First-principles data

r2SCAN meta-GGA gives Y5Fe2Te2 (space group Cmcm) a volume of 25.7 Å³/atom. When Y5Fe2Te2 (Cmcm) is measured, the volume is 25.20 Å³/atom (diffraction).